DFT results

tantalum pentoxide (Ta2O5) in Cmmm, (010) face, slab thickness = 19.5 Å by PBEsol → electron affinity 4.71 eV; vs expt.: Ta2O5 (phase not stated): electron affinity 3.2 eV
germanium (Ge), (111) face, 13.3-Å-thick slab passivated with hydrogen by HSEsol → computed band gap 0.85 eV
ordered NbAs0.25P0.75 in C2, O_{P} (site 2 of 2), with 16.7% oxygen by r2SCAN → lattice constant a 4.704 Å, lattice constant b 11.48 Å, lattice constant c 4.706 Å, mean distance from the doped site to its 6 nearest neighbours 2.496 Å, change in volume per atom -2.830 %
ordered Ga0.5Al0.5P in R3m, Al_{Ga}^{×} (site 1 of 2), 32-atom supercell under -2.4% (0001) biaxial strain ({111} of the parent cubic lattice), pure-element chemical potentials by vdW-DF-cx (remark: doubtful: it includes the strain energy of another functional's geometry) → formation energy -0.43 eV
SnHfLaNaO6 in I-4 by PBEsol → formation energy -2.79 eV per atom
Cu2LiP2 in I4/mmm, Cu_{P}^{×}, 25-atom supercell by PBE → density of states within about 0.4 eV of the Fermi level 0.266 states/eV per atom
Ga8TeSe3S4, sheet by WC → energy of mixing from Ga2SeS and Ga2TeS as such sheets 3.083 meV/atom
HgCd2S2Se in P3m1, Cu substituting for Cd (next to 1 S and 3 Se), 1 in 8 by PBEsol → lattice constant a 4.141 Å, lattice constant c 10.20 Å, mean distance from the doped site to its 4 nearest neighbours 2.348 Å, change in volume per atom -3.036 %
KO4Cl, (001) slab, t ≈ 7 Å, outermost O atoms replaced with S by PBE → computed smallest direct gap 2.178 eV
SnAl3Y2Si in Cm, Sb_{Sn}, 1-in-4 replacement by PBE → density of states within about 0.4 eV of the Fermi level 0.277 states/eV per atom
Cr3InO4Cl4, ultrathin sheet by HSE03 (remark: doubtful) → electron affinity 4.17 eV
Ga4Al2P2As3Sb in Cm by PET-MAD-S 1.6 (machine-learned potential) → shear modulus (Hill average) 40.76 GPa, Young's modulus (Hill average) 101.8 GPa, highest zone-centre vibration of the computed cell 385.0 cm⁻¹, energy of mixing from Ga6P2As3Sb and Al6P2As3Sb in the Cm structure 2.294 meV/atom, Poisson's ratio (Hill average) 0.249, Vickers hardness (empirical estimate) 6.155 GPa
Zr2CN in P4/mmm by PBE → volume 12.6 Å³ per atom
tetragonal silver indium sulfide(110), slab thickness = 4.2 Å by HSE06@PBE → computed smallest direct gap 3.131 eV; vs expt.: bulk AgInS2 (chalcopyrite, I-42d): band gap 1.91 eV (300 K, direct, photoconductivity)
rhombohedral graphite (carbon), V_{C}^{×}, 32-atom supercell by rev-vdW-DF2 (remark: doubtful: the moment doesn't fit the electron count, so bands are partly filled on this k-mesh) → net spin moment of the cell 0.887 μB, largest spin moment on one atom 0.140 μB
PbBaSSe(11-20) in R3m, slab thickness = 9.0 Å by rSCAN → ionization energy 4.33 eV
Ni2CoFeB2 in Fmm2 by LAK → computed band gap 0.00 eV
low quartz (silica), (0001) face, slab thickness = 5.4 Å by r2SCAN → computed smallest direct gap 4.368 eV; vs expt.: bulk SiO2 (P42/mnm): optical gap 8.75 eV (single crystal, 290 K, optical absorption threshold)
Zn4SSeTe2 in Amm2 by PBE → bulk modulus 51 GPa
ordered AlAs0.5P0.5 in P3m1, V_{Al}^{×} (next to 1 As and 3 P), supercell size: 32 atoms, reference: pure elements by PET-OMat-S (machine-learned potential) → formation energy 4.53 eV
HfSiC2(11-20) in P3m1, slab thickness = 8.2 Å by HSE06@PBE → electron affinity 2.87 eV
ordered Hf0.25Ti0.75O2 in Cm by PBEsol → computed widest gap near the Fermi level 2.260 eV, computed gap between filled and empty levels 2.260 eV
Nb3Al8 in C2/m by PBE → volume 16.2 Å³ per atom
W3NbS8 in Pm by r2SCAN+D3(BJ) → density of states within about 0.4 eV of the Fermi level 0.372 states/eV per atom